Calculated properties

C12H12Na2O14Rb2 (P-1, No. 2) by r2SCAN+rVV10 -> Vzz at the Rb nucleus -2.54 ×10²¹ V/m², Rb-site field-gradient asymmetry parameter 0.51, Rb quadrupolar coupling magnitude 8.20 MHz, highest pure quadrupole resonance frequency of rubidium 4.27 MHz, Vzz at the Na nucleus -0.90 ×10²¹ V/m², Na-site field-gradient asymmetry parameter 0.36
TaMnB4 (P6/mmm, No. 191) by r2SCAN meta-GGA -> Fermi-level density of states 0.28 per eV per atom
FeSeBr7 (Pc, No. 7) by r2SCAN+U+rVV10 -> hole effective mass along b 7.6 m₀, hole mass 20° off the bc-plane normal 8.8 m₀, mh at 20° to [001] 14 m₀
Co2FeGe (P4/mmm) by r2SCAN meta-GGA -> E_form -0.15 eV per atom; vs measured: Co2FeGe (Fm-3m): formation enthalpy -46 kJ/mol (give or take 0.022, at 298 K, by direct synthesis calorimetry)
Mg2RhGa3 (P63/mmc) by r2SCAN meta-GGA -> number of 4d electrons per rhodium atom in filled states 8.5, mean energy of the filled rhodium 4d states measured from the Fermi level -2.59 eV, number of 4s electrons per gallium atom in filled states 1.1, mean energy of the filled gallium 4s states measured from the Fermi level -6.93 eV, number of 4p electrons per gallium atom in filled states 2.7, mean energy of the filled gallium 4p states measured from the Fermi level -3.78 eV
EuZnCl4 (I41/a) by r2SCAN+rVV10 -> local magnetic moment on Eu 6.88 μ_B
Ba3Mg2Sb4 (C2/m, No. 12) by r2SCAN+rVV10 -> DOS(EF) (with SOC) 0.10 per eV per atom
Ag4SnTe5 (I4/m, No. 87) by r2SCAN+rVV10 -> interband part of Im ε(ω) at a photon energy of 0.5 eV 89, interband part of Im ε(ω) at a photon energy of 0.75 eV 36, interband part of Im ε(ω) at a photon energy of 1 eV 18, interband part of Im ε(ω) at a photon energy of 1.25 eV 12, interband part of Im ε(ω) at a photon energy of 1.5 eV 9.7, interband part of Im ε(ω) at a photon energy of 2 eV 10